First-principles data

hexagonal Co15Ni2Pd (P-62m, hexagonal) by DFT (r2SCAN) → maximum local moment m_max 1.95 μ_B, saturation magnetization 1.70 T, magnitude of the spin polarization at the Fermi level 69 %, FM stabilisation energy against the most favourable competing order 98 meV per magnetic atom
rhombohedral InRuO4 (R-3m, rhombohedral) by DFT (r2SCAN) (remark: the magnetic order is undecided) → maximum local moment m_max 0.54 μ_B, saturation magnetization 0.19 T, magnitude of the spin polarization at the Fermi level 89 %, FM stabilisation energy against the most favourable competing order 1 meV per magnetic atom
monoclinic GaAl2MoTe6 (C2/m, monoclinic) by r2SCAN+rVV10 → maximum local moment m_max 2.16 μ_B, saturation magnetization 0.00 T, FM stabilisation energy against the most favourable competing order -39 meV per magnetic atom
tetragonal Zn2Os2O7 (I4_122, tetragonal) by DFT (r2SCAN) → maximum local moment m_max 0.94 μ_B, saturation magnetization 0.00 T
K4FeTe3 (C2/m) by DFT (r2SCAN) → maximum local moment m_max 3.46 μ_B, saturation magnetization 0.00 T, FM stabilisation energy against the most favourable competing order -2 meV per magnetic atom
monoclinic nickel thiocyanate (C2/m, monoclinic) by r2SCAN+rVV10 → maximum local moment m_max 1.46 μ_B, saturation magnetization 0.00 T, FM stabilisation energy against the most favourable competing order -4 meV per magnetic atom; vs experimental value: ordered moment 1.75 μB (for Ni, at 1.5 K, by neutron diffraction, on a powder)
tetragonal Fe2RuGe7 (I4/mmm, tetragonal) by DFT (r2SCAN) → maximum local moment m_max 1.00 μ_B, saturation magnetization 0.00 T, magnitude of the spin polarization at the Fermi level 0.00 %, FM stabilisation energy against the most favourable competing order -7 meV per magnetic atom
orthorhombic VPdSi (Pnma, orthorhombic) by DFT (r2SCAN) → maximum local moment m_max 1.90 μ_B, saturation magnetization 0.00 T, magnitude of the spin polarization at the Fermi level 0.00 %, FM stabilisation energy against the most favourable competing order -139 meV per magnetic atom
triclinic Fe2GaVO6 (P1, triclinic) by r2SCAN+U (remark: the magnetic order is undecided) → maximum local moment m_max 3.94 μ_B, saturation magnetization 0.00 T, FM stabilisation energy against the most favourable competing order -137 meV per magnetic atom
Fe3AlO6 (Pna21) by r2SCAN+U → maximum local moment m_max 3.88 μ_B, saturation magnetization 0.00 T, FM stabilisation energy against the most favourable competing order -206 meV per magnetic atom
tetragonal LiCoMnO4 (P4_122, tetragonal) by r2SCAN+U (remark: the magnetic order is undecided) → maximum local moment m_max 2.65 μ_B, saturation magnetization 0.54 T, FM stabilisation energy against the most favourable competing order 0.0 meV per magnetic atom
Ca2RuO5 (P212121) by DFT (r2SCAN) → maximum local moment m_max 0.91 μ_B, saturation magnetization 0.00 T, FM stabilisation energy against the most favourable competing order -5 meV per magnetic atom